Simulation summary

BCuS₂ (I4̄2d, No. 122) by HISS -> calculated VBM–CBM gap 3.23 eV; vs observed: optical gap 3.61 eV (at an unstated temperature, by diffuse reflectance, on a powder)
LaTeF (P-6m2) by r²SCAN+D3(BJ) -> calculated VBM–CBM gap 1.04 eV
tetragonal barium molybdate by PBEsol+U -> calculated VBM–CBM gap 4.37 eV; vs observed: optical gap 4.47 eV (scheelite, powder, ball-milled 30 min at 850 rpm, crystallite size 27 nm, UV-Vis absorption)
Hf2Ta3NbC6 (P-3m1) by HISS+SOC -> calculated VBM–CBM gap 0.00 eV